HSE gives FeCrCs₂Cl₆ (C2/m) a magnetic moment of 0.80 μB per atom.
GGA-PBEsol gives SrCH2O3Cl (C2/m) a volume of 13.0 Å³ per atom.
GGA-PBEsol predicts that GaAlSr₂Si₂H₂ (Pm) has a volume of 18.3 Å³ per atom.
MACE-MPA-0 (machine-learned potential) gives CuNiCo₄ (Cm) a transverse speed of sound in a polycrystal of 3.097 km/s and an elastic Debye temperature of 461.4 K.
rev-vdW-DF2 predicts that the neutral point defect Se_Sn in BiSnSbSe₄ (R3m) (28-atom cell, chemical potentials of the pure elements) has a formation energy of 1.65 eV.
r²SCAN predicts that AlIn3P4 (P-43m) has a shear modulus (Hill average) of 37.99 GPa, a Young's modulus (Hill average) of 97.25 GPa, an energy of mixing from AlP and InP in the F-43m structure of 9.800 meV/atom, a Poisson's ratio (Hill average) of 0.280, a Vickers hardness (empirical estimate) of 5.737 GPa and a longitudinal speed of sound in a polycrystal of 5.416 km/s.
GGA-PBE predicts that the (10-10) surface of wurtzite AlP (P63mc) (13.5 Å film) has an ionization energy of 5.69 eV.
BLYP gives Cd substituting for Zn (10-fold site) in Lu2Zn17 (R-3m) (1 in 34) a density of states within about 0.4 eV of the Fermi level of 0.232 states/eV per atom.
LAK predicts that a B3 titanium carbide(110) slab (14.9 Å slab) has an ionization energy of 3.76 eV.
r²SCAN predicts that an AlInNSb(112̄0) slab (P3m1) (3.9 Å slab) has an electron affinity of 3.47 eV.
r2SCAN+rVV10 predicts that WMoVTaO₁₁ (R3m) (remark: doubtful: it includes the strain energy of another functional's geometry) has an energy of mixing from TaVMo2O11 and TaVW2O11 in the R3m structure of 0.081 meV/atom.
PET-OMAD-S (machine-learned potential) gives the (100) surface of HfZrN2 (Pmmn) (4.7 Å film) a surface energy of 2.56 J/m².
PBEsol+U gives Mn₂RbKF₆ (Fm3̄m) (remark: not the ground state) a largest spin moment on one atom of 4.528 μB.
DFT-LDA predicts that the (11-20) surface of NbSi2C3 (P3m1) (9.4 Å film) has a work function of 4.28 eV.
HSE predicts that Mn₅O₈ (C2/m) has a largest spin moment on one atom of 3.914 μB. Experimentally, it has an ordered moment of 2.4 μB (for Mn, 9 K, neutron powder diffraction).
GGA-PBEsol predicts that the (110) surface of alpha-WB (I41/amd) (4.4 Å film) has a surface energy of 2.78 J/m².